First-principles data

Within DFT-PBEsol, the (110) facet of RhCo4 (space group I4/m) (4.0 Å slab) is found to have a magnetic moment of 1.6 μB per atom. Within LDA (VWN), MnBi2Te4 (space group R-3m) is found to have a magnetic moment of 0.7 μB per atom. Within DFT (r2SCAN), Fe2P-type MnFeP is found to have a magnetic moment of 1.5 μB per atom. Within DFT-PBE, the (010) facet of TiRuO4 (space group Cmmm) (6.7 Å slab) is found to have a magnetic moment of 0.3 μB per atom. A (100) film of MoSi2 (about 8 Å thick, with V for the outermost Mo) was studied in DFT-PBE, where its magnetic moment equals 0.2 μB per atom. Within SCAN, Sr2TiRuO6 (space group I4/m) is found to have a magnetic moment of 0.2 μB per atom. MnCoPtNi (space group Imma) was studied in DFT-PBE, where its magnetic moment equals 1.3 μB per atom. Within DFT (LDA), the (110) surface of L10 CoNi (space group P4/mmm) (6.9 Å film) is found to have a magnetic moment of 1.2 μB per atom. Within DFT (LDA), the (001) facet of cubic V4GaS8 (4.8 Å slab) is found to have a magnetic moment of 0.2 μB per atom. The (110) surface of Heusler MnRh2Sn (space group Fm-3m) (6.6 Å film) was studied in DFT (r2SCAN), where its magnetic moment equals 1.2 μB per atom. Within HSE03, Nb2WVO8 (space group Cmm2) (remark: not the ground state) is found to have a magnetic moment of 0.2 μB per atom. The (001) facet of MnVO4 (space group P2_1/c) (7.3 Å slab) was studied in DFT-PBE, where its magnetic moment equals 0.7 μB per atom. The (001) facet of Fe3Ni2 (space group Immm) (20.0 Å slab) was studied in DFT-PBE, where its magnetic moment equals 1.9 μB per atom. NiFe (space group Cmmm) was studied in DFT-PBE, where its magnetic moment equals 1.6 μB per atom. Experimentally, Fe0.5Ni0.5 (alloy, Fm-3m) has a saturation moment per atom of 1.69 μB (experimental value quoted from Swartzendruber et al.). Within DFT-PBEsol, LaMnSi2 (space group Cmcm) is found to have a magnetic moment of 0.5 μB per atom. Experiment gives LaMnSi2 (Cmcm) a net moment of 0.45 μB/atom (extrapolated to infinite field, at 4.2 K, by magnetic measurements, on a polycrystal). Within r²SCAN+D3(BJ)-ATM, a free-standing 2D crystal of ordered TiCl1.5Br1.5 (space group R3) (N = 2 layers) is found to have a magnetic moment of 0.2 μB per atom. A (001)-oriented slab of Ti3O5 (thickness of about 10 Å, with substitution of the outermost Ti by V) was studied in DFT-PBEsol, where its magnetic moment equals 0.3 μB per atom. Cr3Te4 (space group C2/m) was studied in DFT-PBE, where its magnetic moment equals 1.4 μB per atom. When it is measured, the saturation moment per atom is 0.857 μB (approximate, printed per Cr atom). The (110) facet of B2 FeAl (6.1 Å slab) was studied in DFT-PBEsol, where its magnetic moment equals 0.8 μB per atom. Within DFT-PBEsol, the (101) facet of LaMn2Si2 (space group I4/mmm) (11.1 Å slab) is found to have a magnetic moment of 0.8 μB per atom. Within WC, the (0001) facet of hcp Co (14.1 Å slab) is found to have a magnetic moment of 1.6 μB per atom. SmTe (space group P6_3/mmc) was studied in DFT (LDA), where its magnetic moment equals 3.0 μB per atom. Within DFT-PBEsol, tetragonal MoO2 is found to have a magnetic moment of 0.6 μB per atom. Within DFT (LDA), the (110) surface of rock-salt MnO (space group Fm-3m) (9.4 Å film) (remark: not the ground state) is found to have a magnetic moment of 2.3 μB per atom.